| formula | symmetry | system | method | remark | result | observed |
|---|---|---|---|---|---|---|
| Ta6S | P-1 | - | DFT-r2SCAN | - | calculated density 15.17 g/cc; energy relative to competing phases -1 meV atom⁻¹; cohesive energy per atom 7.56 eV atom⁻¹; D(EF) 0.50 per eV per atom | Ta6S (C2/c): density = 15.18 g/cm³ (X-ray density) |
| hexagonal GeSb4Te7 | P-3m1, trigonal | NM calculation | r2SCAN+D4 | - | calculated density 6.30 g/cc | GeSb4Te7 (trigonal, P-3m1): density = 6.503 g/cm³ (calculated from lattice parameters) |
| tetragonal Ba3HfTa4O15 | P4/mbm, tetragonal | - | r2SCAN+rVV10 | or more | largest principal effective mass of holes 50 mₑ | - |
| tetragonal NiO | P42/mmc, tetragonal | NM calculation | DFT-r2SCAN | - | calculated density 6.43 g/cc; cohesive energy per atom 4.82 eV atom⁻¹; D(EF) 0.302 per eV per atom | NiO (Fm-3m): cohesive energy = 219 kcal/mol; NiO (bunsenite, Fm-3m): density = 6.67 g/cm³ |
| tetragonal BiIn3S2 | I4/mmm, tetragonal | - | r2SCAN+rVV10 | - | calculated density 6.77 g/cc; energy relative to competing phases 110 meV atom⁻¹; cohesive energy per atom 3.15 eV atom⁻¹; D(EF) 0.31 per eV per atom | - |
| rhombohedral Na2Ca3Cl8 | R-3m, rhombohedral | - | DFT-r2SCAN | - | formation enthalpy -2.52 eV atom⁻¹ | - |
| triclinic Ba2SiTe2S2 | P-1, triclinic | - | r2SCAN+rVV10 | - | net spin moment 0.00 Bohr magnetons per atom | - |
| monoclinic Pb2SiSe4 | P21/c, monoclinic | - | DFT-r2SCAN | - | formation enthalpy -0.63 eV atom⁻¹ | - |
| orthorhombic Y3Ni4As4 | Immm, orthorhombic | - | DFT-r2SCAN | - | formation enthalpy -0.98 eV atom⁻¹ | - |
| monoclinic Sr3Ga2N4 | C2/c, monoclinic | - | an estimate of Ce³⁺'s light (PBEsol ΔSCF and a learned potential's force constants) | - | predicted Stokes shift ΔS of the Ce³⁺ activator 0.20 eV; estimated spectral width of each of the two luminescence bands of trivalent cerium at 300 K 184 meV | - |
| orthorhombic Al4SiC4 | Pnma, orthorhombic | - | DFT-r2SCAN | - | calculated density 3.04 g/cc; cohesive energy per atom 5.70 eV atom⁻¹ | Al4SiC4 (hexagonal, P63mc): density = 3.03 g/cm³ |
| tetragonal CrSnSbO6 | P42nm, tetragonal | - | r2SCAN+U | - | incompressibility 217 GPa | - |
| monoclinic Li3LuCl6 | C2, monoclinic | - | DD-r2SCANH with spin-orbit coupling | - | calculated band gap Eg 8.71 eV | - |
| orthorhombic Ni2CrS4 | Imma, orthorhombic | - | DFT-r2SCAN | with most of the surface rearranged | elongation of the equilibrium crystal habit 1.022; degree of flatness of the equilibrium particle shape 1.1; surface area fraction of the dominant form on the equilibrium crystal shape 45 %; surface energy weighted by Wulff facet area fractions 0.75 J m⁻²; formation energy E_f of 5 nm NPs -0.573 eV atom⁻¹; equilibrium morphology sphericity 0.91 | - |
| hexagonal AuHg | P63/mmc, hexagonal | - | DFT-r2SCAN | - | net spin moment 0.00 Bohr magnetons per atom | - |
| hexagonal Ti2GaO | P63/mmc, hexagonal | - | DFT-r2SCAN | - | incompressibility 165 GPa | - |
| hexagonal ErCuGe (10-12) | P63mc, hexagonal | - | DFT-PBEsol | - | E_surf 1.45 J m⁻² | - |
| rhombohedral Mo8Ga41 | R-3, rhombohedral | Li_i defect | DFT-r2SCAN | with one Ga atom pushed out of its site, with the framework broken | binding energy of an extra lithium atom to the host lattice 0.28 eV | - |
| rhombohedral K2Sn2O3 | - | - | DFT-r2SCAN | - | calculated band gap Eg 1.36 eV | - |
| orthorhombic Pr2Ni2Au (010) | Cmmm, orthorhombic | - | RPBE | - | adsorption energy of atomic hydrogen at the GGA-RPBE level -0.576 eV; CO adsorption energy using the revised PBE functional of Hammer, Hansen and Nørskov -1.57 eV; ΔE(*H) − ΔE(*CO) (GGA-RPBE) 0.99 eV | - |
| monoclinic Sc5O2 | C2/m, monoclinic | - | DFT-r2SCAN | - | calculated band gap Eg 0.00 eV | - |
| monoclinic TiTe3 | P21/m, monoclinic | - | r2SCAN+rVV10 | - | calculated density 6.56 g/cc; energy relative to competing phases 40 meV atom⁻¹; cohesive energy per atom 3.69 eV atom⁻¹; D(EF) 0.34 per eV per atom | - |
| CdAl4Sb4S | I-4 | - | HSE06+D3 | - | V/N 26.8 Å^3/atom | - |
| monoclinic Y4CoTe | P21/m, monoclinic | - | r2SCAN+rVV10 | - | calculated density 5.55 g/cc; energy relative to competing phases 51 meV atom⁻¹; cohesive energy per atom 4.68 eV atom⁻¹; D(EF) 0.48 per eV per atom | - |
| monoclinic Hg8Cd7PdO16 | C2/m, monoclinic | - | DFT-PBEsol | - | V/N 15.5 Å^3/atom | - |
| orthorhombic La3Pt2Cu | Cmcm, orthorhombic | - | r2SCAN+rVV10 | - | shear modulus μ 18 GPa; Young's modulus 51 GPa | - |
| hexagonal ScAlB4 | P6/mmm, hexagonal | - | r2SCAN+rVV10 | - | calculated density 3.48 g/cc; energy relative to competing phases 51 meV atom⁻¹; cohesive energy per atom 6.02 eV atom⁻¹; D(EF) 0.18 per eV per atom | - |
| trigonal ZrTi2C3 | P-3m1, trigonal | - | DFT-r2SCAN | - | V/N 11.1 Å^3/atom | - |
| triclinic Sr8Cr7O28(SO4) | P1, triclinic | - | DFT-r2SCAN | - | calculated band gap Eg 3.07 eV | - |
| CrSeCl | Pmmn | - | r2SCAN+rVV10 | - | elongation of the equilibrium crystal habit 2.03; degree of flatness of the equilibrium particle shape 3.3; surface area fraction of the dominant form on the equilibrium crystal shape 63 %; surface energy weighted by Wulff facet area fractions 0.31 J m⁻²; formation energy E_f of 5 nm NPs -1.085 eV atom⁻¹; equilibrium morphology sphericity 0.639 | - |
| monoclinic Zr6Co2N (001) | C2/m, monoclinic | - | DFT-r2SCAN | - | work function φ 2.96 eV | - |
| rhombohedral Li2BaMg2Ge2 (10-11) | R-3m, rhombohedral | - | r2SCAN+rVV10 | - | E_surf 0.69 J m⁻² | - |